First-principles data

formula  space group  system  experiment  method  remark  result
Cs4AuHCl2  P2/m  +1.5% uniaxial strain along [010]  -  DD-RSH-CAM  -  computed band gap 4.93 eV
AgAlS2  P3m1  -1.6% biaxial strain in the (11-20) plane  unstrained AgAlS2 (P3m1): volume = 18.14 Å³/atom (diffraction)  hybrid DFT (HSE06)  -  volume 18.0 Å³ per atom
Cd1 Hg1 S8 Sb4  C2/m  -  -  r2SCAN+D3(BJ)  -  volume 24.5 Å³ per atom
CdSn2Te2Se  C2  -  -  PET-OMat-S (machine-learned potential)  -  volume 30.0 Å³ per atom
Ba1 In3 Zn1  I4mm  -  -  DFT (r2SCAN)  -  density 6.623 g/cm³; mean distance to the nearest neighbour 2.933 Å; lattice constant a 4.779 Å; lattice constant c 12.02 Å; mean distance from the In site to its first shell of neighbours 2.921 Å
SrIr2Si2  I4/mmm  -  -  DFT-PBEsol  -  lowest optical phonon at the zone centre (negative if imaginary) 131.9 cm⁻¹; resistivity from phonons at 300 K (in the basal plane) 18.34 μΩ cm; resistivity from phonons at 300 K (along c) 10.36 μΩ cm; electron-phonon coupling constant λ 0.221; electrons' mean free path at 300 K 14.11 nm
Rh1 S2 Te1  C2/m  (001)-plane biaxial strain: +1.6%  -  hybrid DFT (HSE06)  -  density of states within about 0.2 eV of the Fermi level 0.262 states/eV per atom; mean Fermi velocity 6.813 10⁵ m/s
Bi1 F4 Tl1  P4/mmm  -  -  DD-PBE0  -  computed band gap 5.74 eV
Cd1 Mg3 S3 Se1  Pmm2  -  -  DFT-PBEsol  -  transverse speed of sound in a polycrystal 2.336 km/s; elastic Debye temperature 271.7 K
C4 Ge1 Pb5  Cm  -  -  DFT (r2SCAN)  without LO-TO splitting  highest zone-center phonon 517 cm⁻¹
Au2 Br6 La1 Rb1  R3  at the lattice parameters of RbLaIn2Br6  -  evGW@r2SCAN  -  computed band gap 4.64 eV
Ge1 Pt1 Sn1  F-43m  -  -  DFT-PBEsol  -  phonon-limited resistivity at 300 K 18.9 μΩ cm
Ta4GeSn3  P-43m  -  -  r2SCAN+rVV10  -  formation energy 1.47 eV per atom
Al1 B1 P2  P3m1  +1% uniaxial deformation along [1-100]  -  DFT-PBEsol  -  lowest optical phonon at the zone centre (negative if imaginary) 119.1 cm⁻¹; mean lattice thermal conductivity at 300 K 51.92 W/(m K); lattice thermal conductivity across the c axis at 300 K 54.25 W/(m K); lattice thermal conductivity along the c axis at 300 K 47.28 W/(m K); mean lattice thermal conductivity at 300 K with a single isotope of each element 52.63 W/(m K)
Au1 Ga1 La1 Zn2  I4mm  -  -  DFT-PBEsol  -  bulk modulus 91 GPa
Ca1 Ga1 Sr1  P4/nmm  -  -  DFT-PBEsol  -  volume 32.6 Å³ per atom
Co2 Fe1 Pb1  Fm-3m  -  -  DFT (r2SCAN)  without LO-TO splitting  highest zone-center phonon 199 cm⁻¹
Ge1 Si2 Sn1  Cm  -  -  DFT (r2SCAN)  -  density 4.269 g/cm³; mean distance to the nearest neighbour 2.445 Å; lattice constant a 13.51 Å; lattice constant b 4.074 Å; lattice constant c 7.103 Å; β of the conventional cell 99.90 °
Mg3Ta2O8  R-3m  -  -  hybrid DFT (HSE06)  -  computed smallest direct gap 6.115 eV
Ti2In2N  R-3m  -  -  MACE-MPA-0 (machine-learned potential)  -  lowest optical phonon at the zone centre (negative if imaginary) 56.88 cm⁻¹
GaInS2  R3m  -  -  PET-OMAD-S (machine-learned potential)  -  formation energy -0.42 eV per atom
Al1 Ga1 Se3  Cc  -  -  r2SCAN+D3(BJ)  -  electron effective mass 0.24 electron masses
Au2 Cr1 O2  P-3m1  (0001)-plane biaxial strain: +1%  -  DFT (r2SCAN)  -  strain normal to the (0001) plane -0.700 %
Cd3 Hg3 Se5 Te1  P3m1  (10-10)-plane biaxial strain: -0.5%  -  Stillinger-Weber (force field)  without LO-TO splitting  highest zone-center phonon 253 cm⁻¹